Computed values

Q: What does TPSS give for ScZrRuCo (P4mm) (+1.2% biaxial strain in the (100) plane)?
A: The density of states within about 0.2 eV of the Fermi level is 0.433 states/eV per atom and the mean Fermi velocity is 3.335 10⁵ m/s.

Task: estimate the PBEsol+DMFT result for RuAuO3 (Pmmm).
Answer: largest lasting moment of a d shell in the paramagnet 0.177 μB, largest instantaneous moment of a d shell 1.494 μB and mass enhancement of the quasiparticles 1.142

Task: estimate the DFT-PBEsol result for Z-phase TaCrN.
Answer: density of states within about 0.2 eV of the Fermi level 0.343 states/eV per atom, shear modulus (Hill average) 188.6 GPa, Young's modulus (Hill average) 473.9 GPa, elastic constant C11 616.9 GPa, elastic constant C12 270.1 GPa and elastic constant C13 152.6 GPa

Task: estimate the DFT-PBEsol result for Zr3Pt3Ge2C (I-4m2).
Answer: formation energy -0.49 eV/atom

Task: estimate the hybrid DFT (HSE06) result for IrPt2Ag (Pmmm) (on the lattice of IrPt2Cu).
Answer: lowest optical phonon at the zone centre (negative if imaginary) 111.1 cm⁻¹

Q: What does DFT (r2SCAN) give for Na3AsSe4 (I-43m)?
A: The calculated band gap is 0.92 eV.

Q: What does DFT-PBEsol give for ordered Mg0.6Zn0.4O (C2/m)?
A: The volume is 9.5 Å³/atom.

As measured, ZnSnP2 (I-42d) has a band gap of 1.45 eV (chalcopyrite, 300 K, direct, undoped).
Task: estimate the HSE12 result for chalcopyrite-type ZnSnP2.
Answer: calculated band gap 1.99 eV

Q: What does DFT (r2SCAN) give for La3Zn2 (I4/mmm)?
A: The bulk modulus is 34 GPa.

Q: What does MACE-MPA-0 (machine-learned potential) give for wolframite-type GaTaO4?
A: The bulk modulus is 185 GPa.

Task: estimate the DFT-PBEsol result for PtAuAgZn (P4mm).
Answer: bulk modulus 165 GPa

Q: What does OFR2 give for ZrWO4 (Cmmm)?
A: The volume is 12.1 Å³/atom.

Task: estimate the DFT-PBEsol result for CoNi7 (Fm-3m).
Answer: lowest optical phonon at the zone centre (negative if imaginary) 148.7 cm⁻¹

Task: estimate the hybrid DFT (HSE06) result for Fe6GaGe (P4/mmm) (remark: doubtful: it relaxed to a cell whose proportions differ from the given one's by over 8%).
Answer: density of states within about 0.2 eV of the Fermi level 0.459 states/eV per atom, spin polarisation near the Fermi level -50.01 % and largest spin moment on one atom 3.162 μB

Q: What does AK13 give for SnGeSeTe (P21/m)?
A: The hole mass (harmonic mean over directions) is 0.312 m_e.

Task: estimate the DFT (r2SCAN) result for ordered Ga0.5Al0.5Sb (P2/m) (remark: without LO-TO splitting).
Answer: highest zone-center phonon frequency 385 cm-1

Task: estimate the MS-B86bl result for Li5AgCu4 (Cmmm).
Answer: calculated band gap 0.00 eV

Q: What does DFT-PBEsol give for rhombohedral perovskite KNbO3 (+2% biaxial strain in the (0001) plane, other dimensions held)?
A: The energy relative to the unstrained cell is 9.657 meV/atom and the mean in-plane stress, positive in tension is 5.611 GPa.

Q: What does DFT-PBEsol give for GaAlBP3 (P3m1) (at 4 GPa)?
A: The volume is 16.7 Å³/atom.

Task: estimate the TPSS result for YAl2 (P6/mmm) (-1% biaxial strain in the (0001) plane).
Answer: density of states within about 0.2 eV of the Fermi level 0.405 states/eV per atom, mean Fermi velocity 5.926 10⁵ m/s and mean in-plane stress, positive in tension -1.631 GPa

Task: estimate the DFT (r2SCAN) result for NbAl2Mn3 (P4/mmm).
Answer: volume 14.9 Å³/atom

Q: What does DFT (r2SCAN) give for ZrNbSi2Sb2 (P4mm) (remark: without LO-TO splitting)?
A: The highest zone-center phonon frequency is 337 cm-1.

Task: estimate the DFT-PBEsol result for K3Tl2InO6 (C2/m) (remark: without LO-TO splitting).
Answer: highest zone-center phonon frequency 440 cm-1

Task: estimate the DFT-PBEsol result for KCaP (P4/nmm).
Answer: shear modulus (Hill average) 21.97 GPa, Young's modulus (Hill average) 54.20 GPa, elastic constant C11 67.03 GPa, elastic constant C12 8.95 GPa and elastic constant C13 16.14 GPa

Q: What does hybrid DFT (HSE06) give for Nb2Co (I4/mcm) (-3% biaxial strain in the (110) plane) (remark: without LO-TO splitting)?
A: The highest zone-center phonon frequency is 353 cm-1.

Q: What does EAM (force field) give for L12 Pt3Ag (Pm-3m) (-1.6% uniaxial strain along [001])?
A: The energy relative to the unstrained cell is 1.608 meV/atom and the uniaxial stress, positive in tension is -2.123 GPa.

Q: What does MACE-MPA-0 (machine-learned potential) give for LaPt2Al2B (P4/mmm)?
A: The shear modulus (Hill average) is 23.59 GPa, the Young's modulus (Hill average) is 66.34 GPa, the elastic constant C11 is 223.4 GPa, the elastic constant C12 is 76.07 GPa, the elastic constant C13 is 78.81 GPa and the elastic constant C33 is 159.8 GPa.

Task: estimate the DFT (r2SCAN) result for HfMo3C4 (Cmmm) (on the lattice of HfTa3C4).
Answer: mean distance to the nearest neighbour 2.232 Å and mean distance from the Mo site to its 6 nearest neighbours 2.240 Å

Experimentally, TiO2 (I41/amd) has a thermal conductivity of 13.9 W/(m K) (film, 345 nm, in the basal plane, 295 K, beam-offset time-domain thermoreflectance) and a thermal conductivity of 4.3 W/(m K) (film, 345 nm, along c, 295 K, time-domain thermoreflectance). Experimentally, TiO2 (anatase, I41/amd) has a thermal conductivity of 5.7 W/(m K) (300 nm polycrystalline sputtered film, through-thickness, electrical conductivity below 3 S/m, pulsed light heating thermoreflectance).
Task: estimate the PET-OMAD-S (machine-learned potential) result for anatase TiO2.
Answer: lowest optical phonon at the zone centre (negative if imaginary) 125.8 cm⁻¹, mean lattice thermal conductivity at 300 K 9.056 W/(m K), lattice thermal conductivity across the c axis at 300 K 10.89 W/(m K), lattice thermal conductivity along the c axis at 300 K 5.378 W/(m K) and mean lattice thermal conductivity at 300 K with a single isotope of each element 9.081 W/(m K)

In the lab, unstrained GaSe (P63/mmc) shows a smallest direct gap of 1.97 eV (powder, diffuse reflectance).
Task: estimate the GW (G0W0@r2SCAN) result for GaSe (P63/mmc) (on the lattice of GaS).
Answer: calculated smallest direct gap 3.070 eV

Q: What does hybrid DFT (HSE06) give for Eu4Pt (P2/m)?
A: The volume is 43.2 Å³/atom.

Q: What does DFT (LDA) give for Ti2NSb (P63/mmc)?
A: The density of states within about 0.2 eV of the Fermi level is 0.490 states/eV per atom.